1. Gd₂IrAu₃Ga₄ (space group P4mm, no. 99): r2SCAN meta-GGA formation energy from the elements -0.69 eV/atom
2. AgInTe (space group Pnma, no. 62): r2SCAN+rVV10 formation energy from the elements -0.13 eV/atom
3. VF₃ (space group P2₁/c, no. 14): r2SCAN meta-GGA formation energy from the elements -3.24 eV/atom [measured: VF3 (R-3c): formation enthalpy -1263 kJ/mol (quoted experimental enthalpy)]
4. IrTe2I (space group Pca21): r2SCAN+D4 formation energy from the elements -0.35 eV/atom
5. KRh2P2 (space group I4/mmm): DFT (PBE) formation energy from the elements -0.76 eV/atom
6. URe2Si2 (space group I4/mmm): r2SCAN meta-GGA formation energy from the elements -0.41 eV/atom
7. MoSi₂O₅(PO₄) (space group Ccc2, no. 37): r2SCAN+U formation energy from the elements -2.61 eV/atom
8. Tl4GdTe3 (space group I4/mcm): r2SCAN+rVV10 formation energy from the elements -0.62 eV/atom